Calculated properties

We ran r²SCAN on NiPd14Ga in Amm2 and found that its electronic DOS at the Fermi energy is 1.08 per eV per atom. When parageorgbokiite (Cu5O2(SeO3)2Cl2) is calculated with r²SCAN, the volume is 14.3 Å^3/atom. Experimentally, it has a volume of 14.04 Å³/atom (diffraction). When monoclinic Ca8InGa2 in C2/m is calculated with r²SCAN, the plasma energy is 1.70 eV, the rms electron group velocity at EF is 3.60 ×10⁵ m/s, the figure of merit ρ0λ is 64.2 ×10⁻¹⁶ Ω m², the minimum plasma frequency is 1.10 eV, the Drude plasma energy (maximum over directions) is 2.21 eV and the best-axis ρλ is 38.5 ×10⁻¹⁶ Ω m². We ran r²SCAN on tetragonal Na5Sm4Si4O16F in I-4 and found that its C11 is 164 GPa, its C12 is 84.0 GPa, its C13 is 74.3 GPa, its C33 is 190 GPa, its C44 is 52.7 GPa and its C66 is 42.3 GPa.